lithium silver antimonide Li2AgSb (space group Cmcm) / r2SCAN / cell volume per atom: 20.7 Å3/atom [lab value: Li2AgSb (F-43m): volume = 17.83 Å³/atom (diffraction)]